1. Ba₂TiSnO₆ (P4/mmm), +3% biaxial strain in the (110) plane: LAK theoretical smallest direct gap 3.120 eV
2. In3GaSe2S2 (P3m1): PBE0@PBE theoretical smallest direct gap 1.717 eV
3. 4H-germanium carbide (P6₃mc), -2% biaxial strain in the (0001) plane: HSE06 hybrid DFT theoretical smallest direct gap 4.707 eV
4. CsLi₃S₂ (P3̄m1): HSE06 hybrid DFT theoretical smallest direct gap 3.772 eV
5. Sr₂SbTaO₆ (I4/m), on the lattice of Ca2SbTaO6: DFT (PBE) theoretical smallest direct gap 1.654 eV
6. Sn₄S₅Se₃ (P3m1), -4.5% biaxial strain in the (0001) plane: B3LYP theoretical smallest direct gap 1.632 eV [measured: unstrained SnS1.25Se0.75 (alloy, P-3m1): optical gap 1.71 eV (300 K, piezoreflectance)]
7. ferroelectric LiTaO3 (R3c), -1.2% biaxial strain in the (11-20) plane: HSE06@PBE theoretical smallest direct gap 5.735 eV [measured: unstrained LiTaO3 (R3c): smallest direct gap 4.9 eV (298 K)]
8. Na₂H₂OTe (Pm): GW (G0W0 from PBEsol) theoretical smallest direct gap 3.436 eV